Simulation summary

At the GGA-PBEsol level, ordered WGe0.5Si1.5 in Immm, no. 71 shows a volume of 13.7 Å³/atom. At the r2SCAN meta-GGA level, Y3Pt2Ni in P21/m shows a volume of 21.5 Å³/atom. At the GGA-PBEsol level, CdAlBiTe in Cm shows a volume of 33.0 Å³/atom. According to r2SCAN meta-GGA, SrMg5Se2S4 in C2 has a volume of 20.2 Å³/atom. At the r2SCAN meta-GGA level, SrLaSi3 in Cmcm, no. 63 shows a volume of 23.8 Å³/atom. According to r2SCAN meta-GGA, rock-salt TaC in Fm-3m, no. 225 has a volume of 11.2 Å³/atom. Experiment gives it a volume of 11.04 Å³/atom (diffraction). According to r2SCAN meta-GGA, Bi2Se2Te in Immm has a volume of 34.7 Å³/atom. When Bi2Se2Te (R-3m) is measured, the volume is 29.43 Å³/atom (diffraction). According to BLYP, Zr2RuRh in Amm2, no. 38 has a volume of 18.9 Å³/atom. According to GGA-PBEsol, BaPdZn2 in Cmcm, no. 63 has a volume of 22.5 Å³/atom. According to vdW-DF2, Li2IrI6 in P-31m, no. 162 has a volume of 34.7 Å³/atom. According to SevenNet-0+D3(BJ) (machine-learned potential), rock-salt CdO has a volume of 13.4 Å³/atom. When it is measured, the volume is 12.95 Å³/atom (diffraction). At the HSEsol+SOC level, Ni7PdCu4Sn4 in Pmmm, no. 47 shows a volume of 12.9 Å³/atom. At the PET-OMat-S (machine-learned potential) level, MgIrRhAl in F-43m, no. 216 shows a volume of 14.2 Å³/atom. According to rev-vdW-DF2, ordered In0.75Ga0.25Te0.75Se0.25 in Pm, no. 6 has a volume of 33.3 Å³/atom. At the MACE-MPA-0 (machine-learned potential) level, TaVCr4Mo2 in P-4m2, no. 115 shows a volume of 13.9 Å³/atom. At the r²SCAN-L level, Ca4Fe4P4CN3 in I4mm, no. 107 shows a volume of 13.6 Å³/atom. At the PET-OMat-S+D3(BJ) (machine-learned potential) level, AgCoCl3 in Cmc2_1, no. 36 (remark: not the ground state) shows a volume of 23.4 Å³/atom. At the PET-MAD-S 1.6 (machine-learned potential) level, Cd2HgSSe2 in I-4m2, no. 119 shows a volume of 27.9 Å³/atom. At the HSE06 hybrid DFT level, BaGaGeH in P3m1, no. 156 shows a volume of 21.3 Å³/atom. According to r2SCAN meta-GGA, Ga4AlBN4Sb2 in Cm has a volume of 14.6 Å³/atom. At the GGA-PBEsol level, Ca2YAu2AgIn3 in Amm2, no. 38 shows a volume of 22.7 Å³/atom. According to r2SCAN meta-GGA, In4AsNSb2 in Pm has a volume of 27.7 Å³/atom. At the GGA-PBEsol level, In2GaAlO6 in P1 (remark: doubtful: it relaxed to a cell whose proportions differ from the given one's by over 8%) shows a volume of 11.7 Å³/atom. According to GGA-PBEsol, Co2NiSi3 in P-3m1 has a volume of 10.5 Å³/atom.